First-principles data

With SevenNet-l3i5+D3(BJ) (machine-learned potential), we obtain for a sheet of Sn₃S₄Se₂ (C2/m) (layer number N = 1) a ΔHf of -0.4 eV atom⁻¹.

Calculations on an arsenic-for-germanium substitution (site 1 of 3) in SnGe₇ (R3) (on 1 of 28 sublattice sites) with HSE06 yield an average DOS within approximately ±0.4 eV of the Fermi level of 0.202 states/eV per atom.

With GGA-PBEsol, we obtain for the Nb₄Mn₅Al (110) surface (P4/mmm) (8.6 Å thick layer) a mean distance to the closest neighbouring atom of 2.525 angstrom, a slab thickness between the outermost nuclei of 6.852 angstrom and a shortest interatomic distance of 2.472 angstrom.

With r²SCAN, we obtain for the Hg₂ZnSe₃ (112̄0) surface (P3m1) (6.3 Å thick layer) a surface formation energy of 0.2 J m-2.

With GGA-PBEsol, we obtain for a zinc-for-germanium substitution (site 1 of 2) in HfCo₄Ge₆ (I4̄2m) (on 1 of 18 sublattice sites) an average DOS within approximately ±0.4 eV of the Fermi level of 0.506 states/eV per atom.

With TASK, we obtain for a cerium-for-tungsten substitution in tetragonal barium tungstate (on 1 of 4 sublattice sites) a total magnetic moment per cell of 1.999 Bohr magnetons and a maximum atom-resolved spin moment of 0.431 Bohr magnetons.

With r²SCAN, we obtain for an antimony-for-selenium substitution (site 1 of 5) in Mg₂Cd₄SSe₅ (Pm) (on 1 of 10 sublattice sites) a total magnetic moment per cell of 1 Bohr magnetons and a maximum atom-resolved spin moment of 0.338 Bohr magnetons.

Calculations on Ir₂Co₅ (C2/m) with PBEsol+DMFT yield a maximum dynamically screened moment of a d shell in the paramagnetic state of 0.631 Bohr magnetons, a largest instantaneous d-shell magnetic moment of 1.617 Bohr magnetons and a quasiparticle mass renormalization of 1.889.

With GGA-PBEsol, we obtain for CsUTiTe5 (Pmma) a unit-cell edge length a of 6.055 angstrom, a length of lattice vector b of 8.361 angstrom and a c-axis lattice parameter of 10.09 angstrom. Experimentally, it has a = 6.13, b = 8.24, c = 10.363 Å (single crystal, 113 K, single-crystal X-ray diffraction, on the paper's own axes).

Calculations on a neutral vacancy on the fluorine sublattice (site 6 of 6) in BaVSnF₆ (P1) (27-atom supercell, referenced to the pure elements) with r²SCAN (remark: doubtful: it includes the strain energy of another functional's geometry) yield an energy of formation of 5.4 eV.

Calculations on the (110) surface of MnFe3 (P4/mmm) (5.9 Å film) with r²SCAN yield an average DOS within approximately ±0.2 eV of the Fermi level of 0.906 states/eV per atom, a spin polarisation in the vicinity of the Fermi level of -53.94 % and a maximum atom-resolved spin moment of 3.336 Bohr magnetons.

Calculations on the MgHgTe₂ (110) surface (I4̄2d) (13.7 Å thick layer) with HISS yield an EA of 3.8 eV.